Simulation summary

We ran DFT (PBEsol) on PdRh3Ca2 (space group No. 166) (remark: without LO-TO splitting) and found that its ω_max(Γ) is 270 cm-1.

When Zn2NaRbAs2 (space group No. 164) is calculated with HSE06 hybrid DFT, the calculated band gap is 1.08 eV.

We ran PBEsol+SOC on CoFeTiSi (space group No. 216) (lattice fixed to that of CrFeCoSi) and found that its DOS within ~0.2 eV of E_F is 0.510 states/eV per atom, its max. atomic spin moment m_s is 0.554 Bohr magnetons and its maximum magnitude of the site-projected orbital moment is 0.008 Bohr magnetons.

When Al3Pd4 (space group No. 71) is calculated with DFT (PBEsol), the formation energy per atom is -0.74 eV atom⁻¹.

When SnNi6Hf (space group No. 187) is calculated with HSE06 hybrid DFT, the DOS within ~0.2 eV of E_F is 0.288 states/eV per atom.

When WMgS4 (space group No. 13) ((100) plane strained biaxially by -3%) is calculated with r2SCAN meta-GGA, the a-axis lattice constant is 5.905 Å, the b lattice parameter is 6.956 Å, the c is 5.829 Å, the calculated density is 4.667 g/cc, the average distance from each atom to its closest neighbor is 2.312 Å and the minimum first-shell distance around W is 2.222 Å.

We ran r2SCAN meta-GGA on SrCaCdAsP (space group Cmc21) and found that its atomic volume is 25.8 Å3/atom.

We ran r2SCAN meta-GGA on Mo2HfCN2 (space group No. 107) and found that its atomic volume is 11.0 Å3/atom.

When BeSe (space group No. 194) is calculated with DFT-LDA, the atomic volume is 14.1 Å3/atom.

When InAgSe (space group No. 63) is calculated with DFT (PBEsol), the calculated density is 6.922 g/cc, the average distance from each atom to its closest neighbor is 2.756 Å, the a-axis lattice constant is 3.862 Å, the b lattice parameter is 18.01 Å, the c is 4.161 Å and the mean distance between the silver site and the 14 closest atoms is 3.377 Å.

We ran TASK on ordered In0.5Ga0.5As (space group No. 25) and found that its calculated band gap is 0.00 eV. Measurements on In0.5Ga0.5As (alloy, F-43m) find a band gap of 0.72 eV (polycrystal, 300 K, direct, n = 5e16 to 2.5e18 cm-3, photoconductivity).

We ran DFT (PBEsol) on Y2CoNiB2N2 (space group P-4m2) (remark: without LO-TO splitting) and found that its ω_max(Γ) is 984 cm-1.

We ran optB88-vdW on Al3IrTi (space group No. 156) and found that its atomic volume is 17.1 Å3/atom.

When InAl3N3P (space group Amm2) is calculated with AM05, the atomic volume is 13.7 Å3/atom.

When Pt4CrV (space group No. 47) (-3% axial strain in the [010] direction) is calculated with DFT (PBEsol) (remark: without LO-TO splitting), the ω_max(Γ) is 263 cm-1.

When L12-ordered Pt3Co ((001) plane strained biaxially by +1.5%) is calculated with HSE06 hybrid DFT, the DOS within ~0.2 eV of E_F is 0.487 states/eV per atom, the spin polarisation of the electronic states near the Fermi level is -1.33 %, the max. atomic spin moment m_s is 2.498 Bohr magnetons, the strain energy E_s is 3.576 meV/atom and the ⟨σ_∥⟩ (tension positive) is 2.846 GPa. As measured, unstrained Pt3Co (Pm-3m) has an ordered moment of 1.64 μB (for Co, polarized neutron diffraction).

When hexagonal diamond Si (+1.5% biaxial (0001) strain at constant perpendicular cell length) is calculated with DFT (PBEsol), the frequency of the lowest Γ-point optical mode (negative values denote imaginary frequencies) is 97.08 cm-1.

When ZrTa2Si3C6 (space group No. 156) is calculated with MACE-MPA-0 (machine-learned potential) (remark: doubtful: the cell is unstable against strain in DFT), the K_0 is 167 GPa.

When Al4P2AsSb (space group No. 82) is calculated with GFN1-xTB (tight binding), the G_H is 31.30 GPa, the E_VRH is 81.91 GPa, the elastic stiffness coefficient c11 is 97.98 GPa, the elastic stiffness coefficient c12 is 57.16 GPa, the elastic stiffness coefficient c13 is 58.49 GPa and the elastic stiffness coefficient c33 is 96.52 GPa.

We ran r²SCAN+SOC on Zr2Hf (space group No. 191) ((0001) plane strained biaxially by -0.5%) and found that its DOS within ~0.2 eV of E_F is 0.699 states/eV per atom, its avg. Fermi velocity v_F is 3.795 10⁵ m/s, its strain energy E_s is 0.863 meV/atom and its ⟨σ_∥⟩ (tension positive) is -1.227 GPa.

When AuSc2Zn (space group No. 225) is calculated with r²SCAN+SOC, the atomic volume is 18.9 Å3/atom.

We ran r2SCAN meta-GGA on ZnNa2SiS2Se2 (space group No. 42) (+2.4% biaxial (010) strain at constant perpendicular cell length) and found that its frequency of the lowest Γ-point optical mode (negative values denote imaginary frequencies) is 68.34 cm-1, its ε_∞ (isotropic average) is 4.269 and its mean long-wavelength refractive index is 2.066.

We ran DFT (PBEsol) on AgLiS (space group No. 216) and found that its frequency of the lowest Γ-point optical mode (negative values denote imaginary frequencies) is 151.8 cm-1.

We ran DFT (PBEsol) on Mo4NbTi (space group No. 164) and found that its frequency of the lowest Γ-point optical mode (negative values denote imaginary frequencies) is 176.9 cm-1.

We ran optB88-vdW on Zr3SnSTe7 (space group No. 156) and found that its calculated band gap is 0.00 eV.

We ran vdW-DF3-opt2 on Mg6SeTe5 (space group R3) and found that its CBM effective mass is 0.18 m_e.

We ran DFT (PBEsol) on PdLi5 (space group No. 189) (lattice fixed to that of Mg5Pd) (remark: without LO-TO splitting) and found that its ω_max(Γ) is 374 cm-1.

When 3R-MoS2 (-2% axial strain in the [1-100] direction) is calculated with PET-MAD-S 1.6+D3(BJ) (machine-learned potential), the frequency of the lowest Γ-point optical mode (negative values denote imaginary frequencies) is 264.3 cm-1.

When VTi2SiC4 (space group P3m1) (-1.5% uniaxial strain along [11-20], other dimensions held) is calculated with r2SCAN meta-GGA, the average distance from each atom to its closest neighbor is 1.937 Å, the minimum first-shell distance around Si is 1.873 Å and the longest Si–neighbour distance in the first coordination sphere is 1.940 Å.

We ran OFR2 on MnP-type IrSi (remark: doubtful: the average over energy may be far from the value at the Fermi level itself, and can even change the other way) and found that its DOS within ~0.2 eV of E_F is 0.465 states/eV per atom.

We ran r2SCAN meta-GGA on Ag2Te (space group No. 19) and found that its Debye temperature derived from elastic moduli is 166.2 K. When Ag2Te (α, monoclinic, P21/c) is measured, the Debye temperature is 150 K (80 K).

We ran HSE06 hybrid DFT on Y6SbO12 (space group No. 148) and found that its calculated band gap is 0.00 eV.